DFT results

formula	symmetry	case	observed	functional	cell volume per atom [Å³ per atom]
LaThN2I	No. 11	-	-	MACE-MPA-0 (machine-learned potential)	26
spinel ZnGa2O4	Fd-3m	-	-	PET-OMat-S (machine-learned potential)	11
MnRuNiGa	No. 119	-	-	PBEsol	12
YRuPdSi2	I-4m2	-	-	r2SCAN+SOC	17
LiBa4CuC2O10	No. 121	-	-	PET-OMAD-S+D3(BJ) (machine-learned potential)	13
Zr5Si	No. 65	-	-	BEEF-vdW	21
K3ZnF6	No. 2	under biaxial strain of +1.5% in the (001) plane	-	r2SCAN	16
FeB-type HfSi	Pnma	at 2.5 GPa	HfSi (Pnma) at ambient pressure: volume = 16.97 Å³/atom (diffraction)	r2SCAN	17